First-principles data

Task: estimate the GGA-PBEsol result for Ta₂WCo₉ [R3m, #160].
Answer: cell parameter a 5.069 angstrom, c-axis length 18.42 angstrom, ρ_calc 13.08 g/cm^3 and nearest-neighbor distance averaged over all atoms 2.451 angstrom

Q: What does GGA-PBE give for Pd₂AuAgZn₂ [P-6m2, #187]?
A: The theoretical band gap Eg is 0.00 eV.

Q: What does GGA-PBEsol give for ScLuAl2O6 [P-3m1]?
A: The electron effective mass m* is 0.40 m_e.

Q: What does PBE+D3(BJ) give for HgZnSeTe [P2, #3] (+1.5% biaxial strain parallel to (001)) (remark: doubtful: the gap is so narrow that the bands may be crossed or inverted)?
A: The theoretical minimum vertical band gap is 0.017 eV.

Task: estimate the GGA-PBEsol result for Ni₃Cu₂Al₅ [P4/mmm, #123] (-3% uniaxial deformation along [110]).
Answer: applied uniaxial stress (σ > 0 for tension) -5.620 GPa

Q: What does GGA-PBE give for Hf₂GeSiO₈ [Cmmm, #65]?
A: The E_f is -2.72 eV per atom.

Q: What does PBE0@PBE give for SrH₂ [Pnma, #62] (fixed CaH₂ cell)?
A: The theoretical band gap Eg is 4.62 eV.

Q: What does SevenNet-l3i5 (machine-learned potential) give for HfGeSiO₆ [P2, #3] (remark: without LO-TO splitting)?
A: The highest phonon wavenumber at q = 0 (without LO–TO splitting) is 1055 cm^-1.

Task: estimate the SevenNet-l3i5+D3(BJ) (machine-learned potential) result for InGa₃Te₄ [P3m1, #156].
Answer: cell volume per atom 31.1 Å^3/atom

Q: What does GGA-PBEsol give for RhPtO4 [Cmmm] (-1.5% uniaxial strain along [010]) (remark: doubtful: the average over energy may be far from the value at the Fermi level itself, and can even change the other way)?
A: The DOS within ~0.2 eV of EF is 0.654 states/eV per atom.

Q: What does PBEsol+D3 give for Rb₂AuAlF₆ [Fm-3m, #225]?
A: The E_f is -2.72 eV per atom.

Task: estimate the r²SCAN+rVV10 result for PbO [Fm-3m, #225] (remark: doubtful: it includes the strain energy of another functional's geometry).
Answer: relative energy E_rel (reference: Pbcm structure) 193.9 meV per atom

Task: estimate the LDA result for Pb₂ScTaO₆ [Pmm2, #25].
Answer: cell volume per atom 13.1 Å^3/atom

Task: estimate the PET-OMAD-S (machine-learned potential) result for Cu₂InGaO₄ [C2/m, #12] (+1% uniaxial deformation along [001]).
Answer: E(ε) − E(0) 0.644 meV per atom and applied uniaxial stress (σ > 0 for tension) 1.608 GPa

Q: What does GGA-PBE give for rutile SnO₂ [P4₂/mnm, #136] (+2.4% biaxial strain parallel to (110))?
A: The cell volume per atom is 13.1 Å^3/atom.
In experiments on unstrained SnO2 (P42/mnm), the volume is 11.91 Å³/atom (diffraction).

Task: estimate the GW (G0W0 from PBE) result for HfSnO4 [Cmmm].
Answer: theoretical minimum vertical band gap 3.687 eV